First-principles data

Hf₂N₄Zr (space group Pnma, no. 62) by HSE -> theoretical minimum direct band gap 2.01 eV, density 9.83 g/cm^3, energy relative to competing phases -5 meV per atom
HfO₄Ti (space group P2/c, no. 13) by r²SCAN+U -> theoretical minimum direct band gap 3.82 eV
Ba2NdSbO6 (space group R-3) by HSE (remark: 4f levels left out) -> theoretical minimum direct band gap 5.91 eV, theoretical electronic band gap E_g with SOC included 5.81 eV
Ru2SeS3 (space group R-3) by HSE -> theoretical minimum direct band gap 1.63 eV
TaBO4 (space group I41/amd) by HSE -> theoretical minimum direct band gap 5.30 eV, theoretical electronic band gap E_g with SOC included 5.26 eV, density 8.04 g/cm^3, energy relative to competing phases -56 meV per atom [observed: density = 7.86 g/cm³ (behierite)]
GaIn₇O₁₂ (space group C2/c, no. 15) by HSE -> theoretical minimum direct band gap 2.72 eV, density 7.01 g/cm^3, energy relative to competing phases 22 meV per atom
Ga₂O₄V (space group Imma, no. 74) by r²SCANh -> theoretical minimum direct band gap 0.61 eV, density 5.85 g/cm^3, energy relative to competing phases 54 meV per atom
PbTiO4 (space group I41md) by HSE -> theoretical minimum direct band gap 2.52 eV
Li2HfO3 (space group Cmmm) by HSE -> theoretical minimum direct band gap 6.23 eV
Hf3SnO8 (space group P1) by HSE -> theoretical minimum direct band gap 5.37 eV
CdSe (space group P3₂21, no. 154) by vdW-DF-cx -> theoretical minimum direct band gap 0.63 eV [observed: CdSe (P63mc): band gap = 1.74 eV (300 K)]
H₆Li₂Pt (space group Fm-3m, no. 225) by HSE -> theoretical minimum direct band gap 5.63 eV
Ca₃O₈V₂ (space group Cmce, no. 64) by HSE -> theoretical minimum direct band gap 5.36 eV, density 3.19 g/cm^3, energy relative to competing phases 29 meV per atom [observed: Ca3O8V2 (II, trigonal, R3c): density = 3.177 g/cm³ (X-ray); Ca3O8V2 (R3c): optical gap = 3.5 eV (fundamental absorption boundary, optical absorption)]
CdS₄Zn₃ (space group I-42m, no. 121) by HSE06+D3 -> theoretical minimum direct band gap 3.04 eV, density 4.44 g/cm^3, energy relative to competing phases 9 meV per atom [observed: Cd0.25Zn0.75S (alloy, P63mc): band gap = 3.2 eV (film, optical absorption)]
Bi₂O₆W (space group Aea2, no. 41) by HSE -> theoretical minimum direct band gap 3.32 eV, theoretical electronic band gap E_g with SOC included 3.31 eV
MnRaS₂ (space group Cmcm, no. 63) by HSE -> theoretical minimum direct band gap 2.98 eV
La(CN2)Cl (space group P21/m) by HSE -> theoretical minimum direct band gap 5.08 eV, theoretical electronic band gap E_g with SOC included 4.68 eV, density 4.44 g/cm^3, energy relative to competing phases -30 meV per atom
Y3WO7 (space group C2221) by HSE -> theoretical minimum direct band gap 1.38 eV
As₂Mo₂O₁₂Sr (space group P2₁/c, no. 14) by r²SCAN -> theoretical minimum direct band gap 3.24 eV
KPSn (space group P6₃mc, no. 186) by HSE -> theoretical minimum direct band gap 1.53 eV
Cu₂NaPSe₄ (space group I-42m, no. 121) by HSE -> theoretical minimum direct band gap 2.12 eV
CGa₃N₃Si (space group Pm, no. 6) by HSE -> theoretical minimum direct band gap 3.89 eV
K₂PdTe₂ (space group Immm, no. 71) by r²SCAN -> theoretical minimum direct band gap 1.33 eV
BeN₄Si₂Zn (space group Pc, no. 7) by HSE -> theoretical minimum direct band gap 6.15 eV, density 4.17 g/cm^3, energy relative to competing phases 34 meV per atom